Simulation summary

r2SCAN+rVV10 gives TaS2 (P63/mmc) an intraband plasma frequency of 2.13 eV, a root-mean-square Fermi velocity of 2.54 ×10⁵ m/s, a ρλ of 31.0 ×10⁻¹⁶ Ω m², a minimum plasma frequency of 0.78 eV, a max. plasma freq. of 2.55 eV and a product of bulk resistivity and mean free path (ρ_0λ) along the optimal axis of 21.6 ×10⁻¹⁶ Ω m². Measurements on it find a plasma energy of 2.98 eV (single crystal, in the basal plane, in-plane reflectivity). r2SCAN gives Ti4BBi2 (I4/m, tetragonal) an intraband plasma frequency of 1.84 eV, a root-mean-square Fermi velocity of 2.18 ×10⁵ m/s, a ρλ of 34.2 ×10⁻¹⁶ Ω m², a minimum plasma frequency of 1.53 eV, a max. plasma freq. of 2.33 eV and a product of bulk resistivity and mean free path (ρ_0λ) along the optimal axis of 20.7 ×10⁻¹⁶ Ω m². r2SCAN predicts that CaCu2Si (Cmcm, orthorhombic) has an intraband plasma frequency of 4.33 eV, a root-mean-square Fermi velocity of 5.53 ×10⁵ m/s, a ρλ of 15.7 ×10⁻¹⁶ Ω m², a minimum plasma frequency of 3.13 eV, a max. plasma freq. of 4.91 eV and a product of bulk resistivity and mean free path (ρ_0λ) along the optimal axis of 12.6 ×10⁻¹⁶ Ω m². r2SCAN predicts that Ba2Sr3Al5Ge (P-6m2, hexagonal) has an intraband plasma frequency of 2.13 eV, a root-mean-square Fermi velocity of 4.43 ×10⁵ m/s, a ρλ of 51.1 ×10⁻¹⁶ Ω m², a minimum plasma frequency of 1.54 eV, a max. plasma freq. of 2.36 eV and a product of bulk resistivity and mean free path (ρ_0λ) along the optimal axis of 41.0 ×10⁻¹⁶ Ω m². r2SCAN predicts that Zr4PtC2 (Cmcm, orthorhombic) has an intraband plasma frequency of 3.28 eV, a root-mean-square Fermi velocity of 4.06 ×10⁵ m/s, a ρλ of 19.6 ×10⁻¹⁶ Ω m², a minimum plasma frequency of 1.66 eV, a max. plasma freq. of 4.86 eV and a product of bulk resistivity and mean free path (ρ_0λ) along the optimal axis of 9.38 ×10⁻¹⁶ Ω m². r2SCAN gives MgAg6Al2 (C2/c, monoclinic) an intraband plasma frequency of 6.71 eV, a root-mean-square Fermi velocity of 10.9 ×10⁵ m/s, a ρλ of 12.4 ×10⁻¹⁶ Ω m², a minimum plasma frequency of 6.40 eV, a max. plasma freq. of 6.95 eV and a product of bulk resistivity and mean free path (ρ_0λ) along the optimal axis of 11.9 ×10⁻¹⁶ Ω m². r2SCAN predicts that Ti6C3O2 (C2/m, monoclinic) has an intraband plasma frequency of 2.91 eV, a root-mean-square Fermi velocity of 3.38 ×10⁵ m/s, a ρλ of 21.4 ×10⁻¹⁶ Ω m², a minimum plasma frequency of 2.61 eV, a max. plasma freq. of 3.14 eV and a product of bulk resistivity and mean free path (ρ_0λ) along the optimal axis of 18.9 ×10⁻¹⁶ Ω m². r2SCAN gives TiV2N (P4/nmm) an intraband plasma frequency of 3.01 eV, a root-mean-square Fermi velocity of 2.59 ×10⁵ m/s, a ρλ of 16.3 ×10⁻¹⁶ Ω m², a minimum plasma frequency of 1.92 eV, a max. plasma freq. of 3.43 eV and a product of bulk resistivity and mean free path (ρ_0λ) along the optimal axis of 13.5 ×10⁻¹⁶ Ω m². r2SCAN predicts that MgAu2 (C2/m, monoclinic) has an intraband plasma frequency of 7.53 eV, a root-mean-square Fermi velocity of 11.5 ×10⁵ m/s, a ρλ of 10.3 ×10⁻¹⁶ Ω m², a minimum plasma frequency of 6.95 eV, a max. plasma freq. of 8.12 eV and a product of bulk resistivity and mean free path (ρ_0λ) along the optimal axis of 9.10 ×10⁻¹⁶ Ω m². r2SCAN predicts that TbAgAs2 (Pnma, orthorhombic) has an intraband plasma frequency of 2.52 eV, a root-mean-square Fermi velocity of 6.59 ×10⁵ m/s, a ρλ of 55.1 ×10⁻¹⁶ Ω m², a minimum plasma frequency of 0.74 eV, a max. plasma freq. of 3.60 eV and a product of bulk resistivity and mean free path (ρ_0λ) along the optimal axis of 29.2 ×10⁻¹⁶ Ω m². r2SCAN predicts that Sc6CuIn2 (P-62m, hexagonal) has an intraband plasma frequency of 3.10 eV, a root-mean-square Fermi velocity of 3.74 ×10⁵ m/s, a ρλ of 20.9 ×10⁻¹⁶ Ω m², a minimum plasma frequency of 1.40 eV, a max. plasma freq. of 4.98 eV and a product of bulk resistivity and mean free path (ρ_0λ) along the optimal axis of 8.49 ×10⁻¹⁶ Ω m². r2SCAN gives Pt4AlSi (P4/mmm, tetragonal) an intraband plasma frequency of 6.34 eV, a root-mean-square Fermi velocity of 13.3 ×10⁵ m/s, a ρλ of 16.8 ×10⁻¹⁶ Ω m², a minimum plasma frequency of 6.32 eV, a max. plasma freq. of 6.35 eV and a product of bulk resistivity and mean free path (ρ_0λ) along the optimal axis of 16.8 ×10⁻¹⁶ Ω m². r2SCAN+rVV10 gives Gd6CoTe2 (P-62m, hexagonal) an intraband plasma frequency of 2.39 eV, a root-mean-square Fermi velocity of 2.72 ×10⁵ m/s, a ρλ of 25.5 ×10⁻¹⁶ Ω m², a minimum plasma frequency of 1.64 eV, a max. plasma freq. of 3.43 eV and a product of bulk resistivity and mean free path (ρ_0λ) along the optimal axis of 13.2 ×10⁻¹⁶ Ω m². r2SCAN+rVV10 gives Ca2N (R-3m, rhombohedral) an intraband plasma frequency of 2.82 eV, a root-mean-square Fermi velocity of 5.20 ×10⁵ m/s, a ρλ of 32.2 ×10⁻¹⁶ Ω m², a minimum plasma frequency of 0.90 eV, a max. plasma freq. of 3.39 eV and a product of bulk resistivity and mean free path (ρ_0λ) along the optimal axis of 22.2 ×10⁻¹⁶ Ω m². In experiments on it, the plasma energy is 2.78 eV (Drude-Lorentz fit to reflectivity). r2SCAN predicts that MgAg2Sn (P4/mmm) has an intraband plasma frequency of 6.75 eV, a root-mean-square Fermi velocity of 10.7 ×10⁵ m/s, a ρλ of 12.1 ×10⁻¹⁶ Ω m², a minimum plasma frequency of 4.64 eV, a max. plasma freq. of 7.60 eV and a product of bulk resistivity and mean free path (ρ_0λ) along the optimal axis of 9.93 ×10⁻¹⁶ Ω m². r2SCAN predicts that Tm2ReB6 (Pbam, orthorhombic) has an intraband plasma frequency of 2.39 eV, a root-mean-square Fermi velocity of 3.58 ×10⁵ m/s, a ρλ of 33.7 ×10⁻¹⁶ Ω m², a minimum plasma frequency of 1.32 eV, a max. plasma freq. of 3.46 eV and a product of bulk resistivity and mean free path (ρ_0λ) along the optimal axis of 16.2 ×10⁻¹⁶ Ω m². r2SCAN gives TiRuC (P-62m, hexagonal) an intraband plasma frequency of 3.76 eV, a root-mean-square Fermi velocity of 3.17 ×10⁵ m/s, a ρλ of 11.7 ×10⁻¹⁶ Ω m², a minimum plasma frequency of 2.27 eV, a max. plasma freq. of 5.67 eV and a product of bulk resistivity and mean free path (ρ_0λ) along the optimal axis of 5.23 ×10⁻¹⁶ Ω m². r2SCAN gives Ni3Co3S8 (R-3m, rhombohedral) an intraband plasma frequency of 2.18 eV, a root-mean-square Fermi velocity of 2.69 ×10⁵ m/s, a ρλ of 30.2 ×10⁻¹⁶ Ω m², a minimum plasma frequency of 2.17 eV, a max. plasma freq. of 2.19 eV and a product of bulk resistivity and mean free path (ρ_0λ) along the optimal axis of 29.7 ×10⁻¹⁶ Ω m². r2SCAN+rVV10 gives CaLaRh (P3m1) an intraband plasma frequency of 1.76 eV, a root-mean-square Fermi velocity of 3.59 ×10⁵ m/s, a ρλ of 61.2 ×10⁻¹⁶ Ω m², a minimum plasma frequency of 1.72 eV, a max. plasma freq. of 1.83 eV and a product of bulk resistivity and mean free path (ρ_0λ) along the optimal axis of 53.6 ×10⁻¹⁶ Ω m². r2SCAN gives Au2ZnSb (C2/m, monoclinic) an intraband plasma frequency of 7.50 eV, a root-mean-square Fermi velocity of 11.0 ×10⁵ m/s, a ρλ of 10.2 ×10⁻¹⁶ Ω m², a minimum plasma frequency of 6.64 eV, a max. plasma freq. of 7.96 eV and a product of bulk resistivity and mean free path (ρ_0λ) along the optimal axis of 9.07 ×10⁻¹⁶ Ω m². r2SCAN gives SrPd3Ag9 (C2/m) an intraband plasma frequency of 5.25 eV, a root-mean-square Fermi velocity of 8.12 ×10⁵ m/s, a ρλ of 15.1 ×10⁻¹⁶ Ω m², a minimum plasma frequency of 5.10 eV, a max. plasma freq. of 5.44 eV and a product of bulk resistivity and mean free path (ρ_0λ) along the optimal axis of 13.8 ×10⁻¹⁶ Ω m². r2SCAN gives Nb5Mo4Cr (P4/mmm, tetragonal) an intraband plasma frequency of 6.54 eV, a root-mean-square Fermi velocity of 6.01 ×10⁵ m/s, a ρλ of 7.89 ×10⁻¹⁶ Ω m², a minimum plasma frequency of 5.37 eV, a max. plasma freq. of 7.05 eV and a product of bulk resistivity and mean free path (ρ_0λ) along the optimal axis of 6.76 ×10⁻¹⁶ Ω m². r2SCAN predicts that Ta5Mo4Fe (P4/mmm, tetragonal) has an intraband plasma frequency of 5.35 eV, a root-mean-square Fermi velocity of 5.83 ×10⁵ m/s, a ρλ of 10.8 ×10⁻¹⁶ Ω m², a minimum plasma frequency of 3.50 eV, a max. plasma freq. of 6.07 eV and a product of bulk resistivity and mean free path (ρ_0λ) along the optimal axis of 8.42 ×10⁻¹⁶ Ω m². r2SCAN predicts that FeNiRuGe (F-43m, cubic) has an intraband plasma frequency of 5.01 eV, a root-mean-square Fermi velocity of 3.21 ×10⁵ m/s, a ρλ of 8.73 ×10⁻¹⁶ Ω m² and a spin polarisation of the current of 67 %. r2SCAN predicts that LiSnS2 (R-3m, rhombohedral) has an intraband plasma frequency of 3.54 eV, a root-mean-square Fermi velocity of 5.14 ×10⁵ m/s, a ρλ of 20.4 ×10⁻¹⁶ Ω m², a minimum plasma frequency of 3.22 eV, a max. plasma freq. of 3.68 eV and a product of bulk resistivity and mean free path (ρ_0λ) along the optimal axis of 19.1 ×10⁻¹⁶ Ω m². r2SCAN gives Y3ZnN (Pm-3m, cubic) an intraband plasma frequency of 1.74 eV, a root-mean-square Fermi velocity of 2.43 ×10⁵ m/s and a ρλ of 42.4 ×10⁻¹⁶ Ω m². r2SCAN predicts that Ca3Au2Ge3 (Cmcm, orthorhombic) has an intraband plasma frequency of 3.32 eV, a root-mean-square Fermi velocity of 5.22 ×10⁵ m/s, a ρλ of 24.3 ×10⁻¹⁶ Ω m², a minimum plasma frequency of 2.57 eV, a max. plasma freq. of 4.19 eV and a product of bulk resistivity and mean free path (ρ_0λ) along the optimal axis of 16.2 ×10⁻¹⁶ Ω m². r2SCAN gives Sc2Ni3Zn (P6_3/mmc, hexagonal) an intraband plasma frequency of 3.86 eV, a root-mean-square Fermi velocity of 3.70 ×10⁵ m/s, a ρλ of 13.3 ×10⁻¹⁶ Ω m², a minimum plasma frequency of 3.12 eV, a max. plasma freq. of 5.01 eV and a product of bulk resistivity and mean free path (ρ_0λ) along the optimal axis of 9.31 ×10⁻¹⁶ Ω m². r2SCAN gives V2MoAu (P4/nmm, tetragonal) an intraband plasma frequency of 3.30 eV, a root-mean-square Fermi velocity of 3.18 ×10⁵ m/s, a ρλ of 16.8 ×10⁻¹⁶ Ω m², a minimum plasma frequency of 3.23 eV, a max. plasma freq. of 3.33 eV and a product of bulk resistivity and mean free path (ρ_0λ) along the optimal axis of 15.4 ×10⁻¹⁶ Ω m². r2SCAN predicts that FeNiAl2 (P4/mmm, tetragonal) has an intraband plasma frequency of 2.39 eV, a root-mean-square Fermi velocity of 2.60 ×10⁵ m/s, a ρλ of 24.9 ×10⁻¹⁶ Ω m², a minimum plasma frequency of 2.38 eV, a max. plasma freq. of 2.39 eV and a product of bulk resistivity and mean free path (ρ_0λ) along the optimal axis of 24.5 ×10⁻¹⁶ Ω m². r2SCAN gives Zr4GaC2S (P-6m2) an intraband plasma frequency of 3.17 eV, a root-mean-square Fermi velocity of 5.19 ×10⁵ m/s, a ρλ of 26.0 ×10⁻¹⁶ Ω m², a minimum plasma frequency of 2.07 eV, a max. plasma freq. of 3.60 eV and a product of bulk resistivity and mean free path (ρ_0λ) along the optimal axis of 20.6 ×10⁻¹⁶ Ω m². r2SCAN predicts that Mg7Al13 (P-3m1, trigonal) has an intraband plasma frequency of 5.37 eV, a root-mean-square Fermi velocity of 7.69 ×10⁵ m/s, a ρλ of 14.1 ×10⁻¹⁶ Ω m², a minimum plasma frequency of 4.70 eV, a max. plasma freq. of 5.68 eV and a product of bulk resistivity and mean free path (ρ_0λ) along the optimal axis of 12.8 ×10⁻¹⁶ Ω m².